HSE06 hybrid DFT run on beta-silver molybdate finished: V/N = 15 Å3/atom; vs experimental value: volume 14.45 Å³/atom (298 K, diffraction)
HSE12 run on aluminum nitride in Fm-3m, no. 225 finished: electron effective mass = 0.38 m_e
DFT-LDA run on Pb2MgZnSe4 in Pmmm finished: calculated E_g = 0.0 eV
HSEsol run on IrIn4 in Im-3m, no. 229, on the lattice of FeIn4 finished: bulk modulus K = 137 GPa
HSE06 hybrid DFT run on ordered K2.5Li0.5Sb0.5As0.5 in R3m, no. 160 finished: V/N = 35 Å3/atom
SCAN run on SrScFe4Ge4 in C2/m, no. 12 (remark: doubtful: it includes the strain energy of another functional's geometry) finished: formation energy = -0.3 eV per atom
CHGNet 0.3.0 (machine-learned potential) run on ScCr2AlO6 in R3, no. 146, +1.6% uniaxial strain along [0001] finished: V/N = 10 Å3/atom
DFT (PBEsol) run on Sc6Te2S in C2/m, no. 12 finished: formation energy = -1.1 eV per atom
EAM (force field) run on Cu7Ag in P-6m2, no. 187, -0.75% biaxial strain in the (10-10) plane finished: V/N = 13 Å3/atom
MACE-MPA-0 (machine-learned potential) run on PdCoO2 delafossite, +2% uniaxial strain along [0001], other dimensions held finished: E_strain = 4.315 meV atom⁻¹, uniaxial normal stress (compression negative) = 6.069 GPa
HISS run on MoCoGaC in P-6m2, no. 187 (remark: without LO-TO splitting) finished: maximum zone-center phonon frequency (no LO-TO splitting) = 636 cm⁻¹
HSE06 hybrid DFT run on Pb3Cd3SeTe5 in Cm, no. 8 finished: calculated minimum direct energy gap = 0.640 eV